Computed values

OsSi2 (Cmce) by DFT-HSE06 => calculated smallest direct gap 1.56 eV
Ge₅As₄P₂₅ (No. 2) by r²SCAN+rVV10 => formation energy 0.0 eV atom⁻¹
GaIn₂SiS₃ (No. 164) by r²SCAN with independent particles and HSE06's gap => variation of the optical absorption onset with polarisation 1.63 eV, IPA optical dielectric constant 7.23, photovoltaic efficiency limit for an absorber thickness of 500 nm 23.3 %, α at λ = 589 nm 1.46 per μm
α-FeNaO₂ (No. 166) by r²SCAN+U => magnetization M 0.0 μB/atom [experiment: saturation moment per atom 1.25 μB (in a saturating field, pulsed-field magnetization to 25 T)]
BiAlZnTe (No. 160) by r²SCAN+rVV10 => formation energy -0.2 eV atom⁻¹
RhAc₂PrO₇ (No. 63) by DFT-r2SCAN => bulk modulus K 118 GPa
cubic W₂ZrO₈ (No. 198), wavelength: 193, thickness: 1200, diameter: 40, bias: 3, gap: HSE06, bands: semilocal by a photodiode's simulation (drift-diffusion, with HSE06's gap and AMSET on r²SCAN's bands) => PD bandwidth 0.71 GHz, QE at 193 nm 100 %, bandwidth-efficiency product (BEP) 0.71 GHz, saturation current density J_sat 99.6 A/cm²
Co3Ni (Pm-3m) by DFT-r2SCAN => magnetization M 1.6 μB/atom
brookite TiO2 (Pbca) by r²SCAN, on the structure from r²SCAN, of the electrons alone, at long wavelengths => refractive index n (r2SCAN) 2.523, optical birefringence from the r2SCAN functional 0.118 [experiment: refractive index 2.583 (brookite, single crystal, lower of two listed indices), size of the birefringence 0.1173 (brookite, at 589 nm, 298 K)]
ScTi3 (P63/mmc) by DFT-r2SCAN (remark: the magnetic order is undecided) => maximum magnetic moment on an individual atom 0.31 μ_B, magnetization 0.00 T, modulus of the electron spin polarization P(E_F) 2 %, energy advantage of parallel spin alignment over the best alternative arrangement -0.3 meV per magnetic atom
AlBe₂AgTe₄ (No. 121) by DFT-HSE06 => V/N 26 A^3/atom
Rh₄ThSr₄Ge₄H₅F (No. 119) by DFT-r2SCAN => formation energy -1.0 eV atom⁻¹
RhZrSi (No. 189), spin-orbit: if heavy by linear response in r²SCAN => r2SCAN electron-phonon coupling constant λ including any spin-orbit correction 0.62
Ti₂HfO₆ (No. 60) by DFT-HSE06 => formation energy -3.3 eV atom⁻¹
In₂CdSiAs₄ (No. 121), (110) surface plane by r²SCAN+rVV10 => surface energy γ 0.7 J m⁻²
InCd₆Sb₄I₃ (No. 119) by r²SCAN+rVV10 => bulk modulus K 32 GPa
InCdMgAsSe₂ (No. 160) by TASK => calculated difference between the minimum direct gap and the fundamental gap with the TASK functional 0.00 eV
CaCdHf2O6 (R3) by DFT-r2SCAN => G-modulus 59 GPa, elastic modulus 156 GPa
Sr₂RuC₁₈H₁₈Br₂Cl₄ (No. 2) by r²SCAN+rVV10 => magnetization M 0.0 μB/atom
Lu₆SeS₄ (No. 12) by r²SCAN, for the best-conducting or the mean polarisation (remark: above a zero of ε1 at 0.75 eV that is too damped to count) => lowest plasmon excitation energy (polarization-averaged or polarized along the best-conducting direction) 18.45 eV
Ge₂Te₃ (No. 166) by r²SCAN+rVV10 => formation energy 0.0 eV atom⁻¹
Pb₂Cs₂O₃ (No. 199) by DFT-r2SCAN => G-modulus 10 GPa, elastic modulus 25 GPa
PtW₅C₄ (No. 187) by DFT-r2SCAN => G-modulus 201 GPa, elastic modulus 510 GPa
Ag2HgZn2 (R-3m) by r²SCAN+rVV10 => spin polarization of the current (negative for minority spin) 0.00 %, r.m.s. velocity on the Fermi surface 11.36 10⁵ m/s, min. plasma freq. over all directions 6.90 eV, ρ × λ 11.7 10⁻¹⁶ Ω m², ρ × λ (best axis) 11.6 10⁻¹⁶ Ω m², (ρλ)_max (worst axis) 11.8 10⁻¹⁶ Ω m²